Calculated properties

We ran DFT-PBEsol on HfTi2TaSi4 (Pmmm) (at 16 GPa) and found that its density of states within about 0.2 eV of the Fermi level is 0.488 states/eV per atom.

When TaNbO5 (Pmm2) (-1% uniaxial strain along [001]) is calculated with DFT-PBE, the mean electron effective mass is 0.58 m_e.

When AuInS2 (C2/m) is calculated with DFT-PBE, the lattice constant a is 6.898 Å, the lattice constant b is 3.783 Å, the lattice constant c is 7.300 Å, the density is 7.426 g/cm³, the mean distance to the nearest neighbour is 2.601 Å and the β of the conventional cell is 118.0 °.

We ran DFT-PBEsol on vacancy-ordered double perovskite Cs2PtI6 and found that its volume is 40 Å³/atom. In experiments on Cs2PtI6 (Fm-3m), the volume is 38.59 Å³/atom (diffraction).

We ran rev-vdW-DF2 on Ge2Sn3S5Se5 (P3m1) (remark: doubtful) and found that its lattice constant c is 29.69 Å.

When Ge2SSe3 (C2) (+1.6% [001] uniaxial strain, lateral dimensions fixed) is calculated with PET-MAD-S 1.6 (machine-learned potential) (remark: without LO-TO splitting), the highest zone-center phonon frequency is 354 cm-1.

We ran DFT-PBE on NbW3CN3 (Cm) (ε_biax = -1.5% in the (001) plane) and found that its volume is 10 Å³/atom.

We ran DFT (LDA) on Sn2Ge2Se3Te (P4/mmm) and found that its volume is 25 Å³/atom.

We ran r2SCAN+D4 on Bi2Sb4SeTe8 (Cm) and found that its theoretical band gap is 0.5 eV.

When Li2TaAsO6 (R-3) is calculated with DFT-PBEsol (remark: without LO-TO splitting), the highest zone-center phonon frequency is 870 cm-1.

When Ta5NbC6 (C2/m) (+1.6% [100] uniaxial strain, lateral dimensions fixed) is calculated with DFT-PBEsol, the density of states within about 0.4 eV of the Fermi level is 0.320 states/eV per atom, the energy relative to the unstrained cell is 4.692 meV/atom and the uniaxial stress, positive in tension is 9.189 GPa.

We ran DFT-HSE06 on SnSi3O8 (Pmm2) and found that its theoretical band gap is 5.0 eV.